DFT results

When Fe$_2$CoB$_2$ (iron cobalt boride) (#127) is calculated with DFT (r2SCAN), the theoretical density is 7.39 g/cm^3, the decomposition energy (negative if stable) is 25 meV atom⁻¹, the cohesive energy of the solid is 5.51 eV per atom and the density of states at the Fermi level is 0.51 per eV per atom. When the Re-Fe-Ni compound ReFeNi$_2$ (#12) is calculated with DFT (r2SCAN), the formation energy per atom is -0.04 eV per atom. When H1 Re3 Se4 (#2) is calculated with derived from the RPA on the volume (on r2SCAN's orbitals), the mass density ρ within the random phase approximation (RPA) is 9.08 g/cm^3. We ran DFT (r2SCAN) on WBe$_2$C$_2$ (tungsten beryllium carbide) (#194) and found that its G-modulus is 271 GPa and its elastic modulus is 620 GPa. When Li$_8$Zn$_2$Ni$_6$O$_{15}$ (lithium zinc nickel oxide) (#139) is calculated with DFT (r2SCAN), the average volume per atom is 8.3 Å³/atom. As measured, Mg1 O3 Si1 (Pbca) has a volume of 10.39 Å³/atom (diffraction). We ran DFT (r2SCAN) on Mg1 O3 Si1 (#15) and found that its average volume per atom is 11.5 Å³/atom. When Ge1 O6 Ru2 (#136) is calculated with DFT (r2SCAN), the theoretical density is 6.73 g/cm^3, the decomposition energy (negative if stable) is 21 meV atom⁻¹ and the cohesive energy of the solid is 5.10 eV per atom. When Ti$_2$NiB$_3$ (titanium nickel boride) (#63) (compare: mixture) is calculated with LDA against the same mixture, the formation energy with respect to competing phases (LDA) is 30 meV atom⁻¹. When the Nb-V-Cu compound Nb$_2$V$_5$Cu$_3$ (#164) is calculated with DFT (r2SCAN), the average volume per atom is 14.1 Å³/atom. We ran r2SCAN+U on NiAl2GeO6 (R3) (remark: the magnetic order is undecided) and found that its magnetic moment per atom is 0.20 μ_B/atom. When Fe$_2$Al$_2$Si$_3$ (iron aluminum silicide) (#63) is calculated with DFT (r2SCAN), the theoretical density is 4.69 g/cm^3, the decomposition energy (negative if stable) is 142 meV atom⁻¹, the cohesive energy of the solid is 4.47 eV per atom and the density of states at the Fermi level is 0.29 per eV per atom. We ran DFT (r2SCAN) on Gd$_2$NbO$_5$ (gadolinium niobium oxide) (#8) and found that its maximum local magnetic moment is 6.87 Bohr magnetons, its μ$_{0M}$ is 0.00 T and its FM stabilisation energy against the most favourable competing order is -4 meV per magnetic atom. When Y$_3$NiO$_6$ (yttrium nickel oxide) (#14) is calculated with r2SCAN+U, the average volume per atom is 13.6 Å³/atom. When the Er-Fe-Co compound Er$_2$Fe$_{15}$Co$_2$ (#166) is calculated with DFT (r2SCAN), the average volume per atom is 13.5 Å³/atom. Experiment gives Se2 Si1 (Ibam) a volume of 28.28 Å³/atom (diffraction). We ran DFT (r2SCAN) on Se2 Si1 (#72) and found that its average volume per atom is 30.6 Å³/atom. We ran DFT (r2SCAN) on CaZrO (calcium zirconium oxide) (#109) and found that its theoretical density is 4.57 g/cm^3, its decomposition energy (negative if stable) is 461 meV atom⁻¹, its cohesive energy of the solid is 5.22 eV per atom and its density of states at the Fermi level is 0.53 per eV per atom.